Simulation summary

Within optB88-vdW, a two-dimensional structure of GaInSeTe [Cm] (1-layer slab) is found to have a calculated E_gap of 1.02 eV.

Within DFT-LDA, a two-dimensional structure of Fe₂SeTe [P4mm] (1-layer slab) is found to have a calculated E_gap of 0.00 eV.

Within DFT (PBE), a (100) slab of Ni₆Se₂Si [I4mm] (3.5 Å slab) is found to have a calculated E_gap of 0.00 eV.

Within r2SCAN meta-GGA, a (010) slab of gallium aluminum arsenide GaAl₂As₃ [Imm2] (18.3 Å slab) is found to have a calculated E_gap of 1.29 eV.

Within HSE06@PBE, a (010) slab of Ge₂N₄Si [P2₁/m] (4.5 Å slab) is found to have a calculated E_gap of 1.74 eV.

Within HSE06 hybrid DFT, a (0001) slab of scandium aluminum nitride ScAl₂N₃ [P3̄m1] (12.7 Å slab) is found to have a calculated E_gap of 3.56 eV.

The (11-20) surface of Be [P63/mmc] (13.6 Å film) was studied in DFT (PBE), where its calculated E_gap equals 0.00 eV. When bulk Be (P63/mmc) is measured, the band gap is 0 eV (a metal, no gap).

HYO2 [Pmn21] was studied in rSCAN, where its calculated E_gap equals 5.35 eV.

Within HSE06 hybrid DFT, the scandium aluminum nitride ScAlN₂ [R3̄m] is found to have a calculated E_gap of 1.92 eV.

Within HSE06@PBE, the aluminum fluoride AlF₃ [Pm3̄m] is found to have a calculated E_gap of 9.87 eV. As measured, AlF3 (R-3c) has a band gap of 11.0 eV (approximate value).

defect chalcopyrite CdGa2S4 [I-4] was studied in DFT (PBE), where its calculated E_gap equals 2.29 eV. As measured, CdGa2S4 (I-4) has a band gap of 3.44 eV (298 K, direct; nature of gap disputed, absorption).

LiNaNbO₆Ta [R3] was studied in DFT (PBEsol), where its calculated E_gap equals 4.18 eV.

Within DFT (PBE), the magnesium zinc cadmium telluride Mg₃ZnCd₂Te₆ [P31m] is found to have a calculated E_gap of 1.34 eV.

Within r2SCAN meta-GGA, TiW₂ intermetallic [Cmmm] is found to have a calculated E_gap of 0.00 eV.

Within DFT (PBE), ScInO3 [R32] is found to have a calculated E_gap of 2.98 eV.

CdZn intermetallic [Pm3̄m] was studied in DFT (PBEsol), where its calculated E_gap equals 0.00 eV.